{"compound": "Br4O4Sc3V", "space_group": "Fmm2", "method": "r2SCAN+D3(BJ)", "formation energy [eV/atom]": -2.89}
{"compound": "CuPtSrZn", "space_group": "R3m", "system": "under uniaxial strain of +0.8% in the [1-100] direction", "method": "DFT-r2SCAN", "density of states within about 0.2 eV of the Fermi level [states/eV per atom]": 0.357, "mean Fermi velocity [10⁵ m/s]": 6.600, "energy relative to the unstrained cell [meV/atom]": 0.456, "uniaxial stress, positive in tension [GPa]": 0.830}
{"compound": "ScAuGe", "space_group": "F-43m", "method": "AM05", "volume [Å³/atom]": 19.8, "measured": "ScAuGe (P63mc): volume = 18.34 Å³/atom (diffraction)"}
{"compound": "CaClI", "space_group": "C2/m", "method": "HSE06+D3", "volume [Å³/atom]": 35.9}
{"compound": "Ga2Sc3Zn", "space_group": "P4/mmm", "method": "optB88-vdW", "density of states within about 0.2 eV of the Fermi level [states/eV per atom]": 0.601}
{"compound": "Ca2La2O2S3", "space_group": "C2/m", "method": "DFT-r2SCAN", "mean distance from the Ca site to its 3 nearest neighbours [Å]": 2.383}
{"compound": "Li2LaAlTe4", "space_group": "P2/m", "method": "r2SCAN+D3(BJ)", "remark": "doubtful: it includes the strain energy of another functional's geometry", "formation energy [eV/atom]": -1.08}
{"compound": "Li3NaSe6Zr2", "space_group": "C2", "method": "DFT-PBEsol", "remark": "doubtful", "static dielectric constant": 29.8}
{"compound": "CuMoZn2", "space_group": "P4/mmm", "method": "HISS", "density of states within about 0.2 eV of the Fermi level [states/eV per atom]": 0.229, "mean Fermi velocity [10⁵ m/s]": 9.388}
{"compound": "HfLu3Pd4", "space_group": "Cm", "system": "under uniaxial strain of +0.8% in the [001] direction", "method": "DFT-r2SCAN", "lattice constant a [Å]": 7.046, "lattice constant b [Å]": 8.972, "lattice constant c [Å]": 5.416, "density [g/cm³]": 11.62, "mean distance to the nearest neighbour [Å]": 2.784, "shortest distance from Lu to its first shell of neighbours [Å]": 2.779}
{"compound": "Cu3Sr", "space_group": "R-3m", "method": "DFT-r2SCAN", "volume [Å³/atom]": 19.8}
{"compound": "PdGeS4", "space_group": "P2/m", "system": "at 4 GPa", "method": "optPBE-vdW", "calculated band gap [eV]": 0.00}
{"compound": "Nb5Mo", "space_group": "Cmmm", "system": "-3.6% uniaxial strain along [010]", "method": "DFT-HSE06", "remark": "doubtful: differences from other cells or methods may come from unequal k-meshes, smearings or other settings; without LO-TO splitting", "highest zone-center phonon frequency [cm-1]": 238}
{"compound": "AsB3N2", "space_group": "I-4m2", "system": "under uniaxial strain of -3.6% in the [001] direction", "method": "DSH", "calculated smallest direct gap [eV]": 2.050}
{"compound": "CuNbPt2", "space_group": "Pmmm", "method": "DFT-r2SCAN", "volume [Å³/atom]": 14.9}
{"compound": "GeNiTi half-Heusler", "method": "PET-OMAD-S (machine-learned potential)", "longitudinal speed of sound in a polycrystal [km/s]": 6.173, "transverse speed of sound in a polycrystal [km/s]": 3.486, "elastic Debye temperature [K]": 472.5}
{"compound": "stannite-type Ag2S4SnZn", "method": "PET-OMAD-S (machine-learned potential)", "volume [Å³/atom]": 22.3}
{"compound": "Zr3MoSi2", "space_group": "Fmm2", "method": "DFT-PBEsol", "remark": "without LO-TO splitting", "highest zone-center phonon frequency [cm-1]": 386}
{"compound": "wurtzite BeO", "system": "under biaxial strain of -2% in the (10-10) plane", "method": "WC", "volume [Å³/atom]": 6.7, "measured": "unstrained BeO (P63mc): volume = 6.90 Å³/atom (diffraction)"}
{"compound": "As4Hg2SiSn", "space_group": "I-42m", "method": "DFT-HSE06", "remark": "without LO-TO splitting", "highest zone-center phonon frequency [cm-1]": 389}
{"compound": "Al2Ta3Zr", "space_group": "Fmm2", "system": "lattice fixed to that of ZrTa3Ga2", "method": "DFT-HSE06", "calculated band gap [eV]": 0.00}
{"compound": "CoSiTi", "space_group": "P63mc", "method": "DFT-r2SCAN", "formation energy [eV/atom]": -0.68}
{"compound": "C2GeSi4Sn5", "space_group": "Cm", "system": "under biaxial strain of -1% in the (001) plane", "method": "DFT-r2SCAN", "volume [Å³/atom]": 21.4}
{"compound": "S5Ta2", "space_group": "C2/c", "method": "r2SCAN+D3(BJ)-ATM", "volume [Å³/atom]": 21.2}
{"compound": "Cd4PbS5", "space_group": "R3m", "method": "DFT-PBEsol", "remark": "doubtful", "mean electronic relative permittivity": 6.647, "long-wavelength refractive index (mean over directions)": 2.578}
{"compound": "AuNi4Yb", "space_group": "F-43m", "method": "DFT-HSE06", "remark": "doubtful", "volume [Å³/atom]": 14.3}
{"compound": "As4CsRbV2", "space_group": "F-43m", "method": "PET-MAD-S 1.6 (machine-learned potential)", "bulk modulus [GPa]": 43}
{"compound": "CHf2NTi2", "space_group": "Pm", "method": "r2SCAN+D3(BJ)", "volume [Å³/atom]": 14.1}
{"compound": "AgAuTeY2", "space_group": "P-6m2", "method": "DFT-PBEsol", "volume [Å³/atom]": 25.6}
{"compound": "NbSi4V4", "space_group": "I4/m", "method": "r2SCAN+SOC", "density of states within about 0.2 eV of the Fermi level [states/eV per atom]": 0.715}
{"compound": "wurtzite CdS", "space_group": "P63mc", "system": "-2.25% strain along the [1-100] axis, no transverse cell relaxation", "method": "DFT (LDA)", "remark": "without LO-TO splitting", "highest zone-center phonon frequency [cm-1]": 324, "measured": "CdS (F-43m): highest zone-centre phonon = 246 cm⁻¹ (film, 4.1 nm, 100 K, in situ resonant Raman)"}
{"compound": "SnSiO4", "space_group": "P2221", "method": "DFT-PBEsol", "remark": "without LO-TO splitting", "highest zone-center phonon frequency [cm-1]": 1039}